Simulation summary

- tetragonal La4Sc (I4/mmm): GGA-PBEsol volume 31.7 Å3/atom
- orthorhombic GeS2 (Fdd2): HSE06 hybrid DFT (remark: doubtful: it relaxed to a cell whose proportions differ from the given one's by over 8%) volume 28.8 Å3/atom; vs experiment: volume = 24.82 Å³/atom (diffraction)
- orthorhombic GdLuO3 (Pnma): GGA-PBEsol volume 13.5 Å3/atom
- tetragonal Ga2TiZr2 (P4/mbm): GGA-PBEsol volume 18.4 Å3/atom